* cubic BaZrO3 (Pm-3m): PBE mean atomic volume 15.2 A^3/atom; vs experiment: volume = 14.73 Å³/atom (diffraction)